cubic SrTiO3, (111) biaxial strain, ε = +0.75%; rigid-ion Morse (force field); strain energy Es 1.575 meV per atom; mean in-plane stress (negative in compression) 2.751 GPa
A15 V3Pb, uniaxially strained by -0.8% along [111]; SevenNet-0 (machine-learned potential); average volume per atom 15.9 Å³ per atom [experiment: unstrained V3Pb (Pm-3n): volume 15.04 Å³/atom (diffraction)]
ZnTe in F-43m, +1.6% uniaxial strain along [001]; PBE (remark: doubtful); mean clamped-ion dielectric constant 9.169 [experiment: unstrained ZnTe (F-43m): electronic permittivity 7.28 (300 K)]
NiAl9 in No. 187; EAM (force field); arithmetic mean of the Voigt and Reuss shear moduli 27.15 GPa; VRH-averaged elastic modulus E 73.33 GPa; elastic stiffness constant C11 136.2 GPa; elastic stiffness constant C12 72.14 GPa; elastic stiffness constant C13 53.15 GPa; elastic stiffness constant C33 114.1 GPa